Calculated properties

According to r2SCAN+rVV10, ordered Hg$_{0.8}$Cd$_{0.2}$O in C2 has a volume of 14.9 Å³ per atom. At the r²SCAN level, Mg$_{2}$Cu$_{3}$Al in R-3m shows a volume of 14.7 Å³ per atom. At the r2SCAN+rVV10 level, LiGaTe2 in P-42c shows a volume of 29.2 Å³ per atom. According to r2SCAN+rVV10, Li$_{2}$MnN$_{2}$ in I-4 has a magnetic moment of 0.00 μ_B/atom. At the PBE level, ScNbNi$_{2}$Sn$_{2}$ in I-42d shows a magnetic moment of 0.00 μ_B/atom. According to r²SCAN, LiCo$_{2}$Ge in Fm-3m has a mass per unit volume of 7.71 g/cm³, a decomposition energy (negative if stable) of 98 meV atom⁻¹ and a cohesive energy per atom of 3.80 eV atom⁻¹. As measured, TlCuSe2 (I-42d) has a formation enthalpy of -98 kJ/mol, or -0.254 eV per atom (at 298 K, by electromotive force measurements). At the PBE level, chalcopyrite TlCuSe$_{2}$ shows an E$_{f}$ of -0.23 eV atom⁻¹. At the PBE level, BaPtP in P213 shows a volume of 23.9 Å³ per atom. At the r²SCAN level, TlBaBO3 in P-3m1 shows a volume of 17.0 Å³ per atom. At the r2SCAN+rVV10 level, Lu3InSe6 in Pm shows a magnetic moment of 0.00 μ_B/atom. According to r²SCAN, Na3NiO4 in Pmn21 has a maximum atomic magnetic moment μ$_{max}$ of 2.15 Bohr magnetons and a net magnetization of 0.49 T. In experiments on Ga0.25Al0.75As (alloy, F-43m), the band gap is 2.0 eV (300 K, indirect, Schottky barrier photoresponse). At the GW (G0W0 from r2SCAN) level, GaAl3As4 in P-4m2 (start: r²SCAN) shows a theoretical bandgap energy of 2.36 eV. Experimentally, In0.25Ga0.75As (alloy, F-43m) has a band gap of 1.18 eV (film, strained on GaAs, optical measurement). According to HSE06, famatinite In$_{0.25}$Ga$_{0.75}$As has a theoretical bandgap energy of 0.99 eV. At the r2SCAN+U level, NiMnV$_{2}$O$_{6}$ in P1 shows a volume of 10.2 Å³ per atom. At the r²SCAN level, ordered K$_{0.5}$Li$_{0.5}$Si in C2/c shows a magnetic moment of 0.00 μ_B/atom. At the PBE level, SrCdSn in P63mc shows a mass per unit volume of 5.91 g/cm³, a decomposition energy (negative if stable) of -69 meV atom⁻¹, a cohesive energy per atom of 2.39 eV atom⁻¹ and a DOS at E$_{F}$ of 0.11 per eV per atom. According to phonons alone in PBEsol, with the spins held in order, at 300 K, MnNi$_{6}$Al in P4/mmm has a phonon contribution to the electrical resistivity at room temperature of 8.29 micro-ohm cm and an electronic mean free path ℓ (300 K, phonon scattering only) of 15.7 nm. In the lab, IrTe3 (phase not stated) shows a density of 9.5 g/cm³ (298 K). According to r²SCAN, IrTe$_{3}$ in R-3c has a mass per unit volume of 9.47 g/cm³, a cohesive energy per atom of 3.69 eV atom⁻¹ and a DOS at E$_{F}$ of 0.38 per eV per atom. Experimentally, EuSnP (P4/nmm) has a volume of 26.73 Å³/atom (diffraction). At the r²SCAN level, EuSnP in P4/nmm shows a volume of 26.5 Å³ per atom. At the r2SCAN+rVV10 level, Nd$_{4}$As$_{3}$H$_{3}$ in I-43d (remark: 4f levels left out) shows a theoretical bandgap energy of 0.00 eV. At the a Pourbaix diagram (r2SCAN+rVV10, with tabulated energies of ions and oxides) level, LaOSe in I4$_{1}$/acd shows a maximum percentage of non-O, non-H atoms lost to dissolution or gas evolution at pH 7 from −0.7 to 0.7 V of 100 %, a volume ratio of oxygen-containing solid products to the parent phase at its least stable potential between −0.7 and 0.7 V at pH 7 of 0.0 and a worst-case Pourbaix instability (pH = 7, E = −0.7 to 0.7 V) of 0.55 eV atom⁻¹. When PbI2 (trigonal, P-3m1) is measured, the formation enthalpy is -175.5 kJ/mol (298 K). At the PBE level, plumbous iodide in R-3m shows an E$_{f}$ of -0.67 eV atom⁻¹. At the PBEsol+DMFT at 600 K level, MgMnS$_{2}$ in R-3m (double counting: following, kelvin: 600) shows a magnetic-ion contribution to the states at the poorer edge of that gap of 0.0 %. At the PBEsol+DMFT at 600 K with a fixed double counting level, CrFeNi$_{2}$ in I4/mmm (double counting: fixed, kelvin: 600) shows a smaller of the magnetic-ion shares of the valence and conduction band edge states in DMFT, taken as 0 when no gap exists or a wide band sets it of 0.0 %.